crystal; space group; case; functional; remark; top zone-centre optical mode [cm^-1]; observed
antiperovskite AuK3O; -; under 3 GPa; DFT-PBEsol; without LO-TO splitting; 306; -
hcp Lu; -; under 4 GPa; DFT-PBE; without LO-TO splitting; 137; -
NiHfGe; F-43m, no. 216; ε_biax = -3.6% in the (001) plane; DFT-PBEsol; without LO-TO splitting; 271; -
TiMoN2; Imm2; -; PET-MAD-S 1.6 (machine-learned potential); without LO-TO splitting; 593; -
MoP; P-6m2, no. 187; under 6 GPa; DFT-PBEsol; without LO-TO splitting; 430; MoP (P-6m2) at ambient pressure: highest zone-centre phonon 409 cm⁻¹ (single crystal, Raman at room temperature)
D022-Ga3Ti; I4/mmm, no. 139; -; PET-OMAD-S (machine-learned potential); without LO-TO splitting; 266; -
NbTa; P4/nmm, no. 129; -; PET-OMAD-S (machine-learned potential); without LO-TO splitting; 200; -
LiBaF3; Pm-3m; -; DFT-PBEsol; without LO-TO splitting; 381; -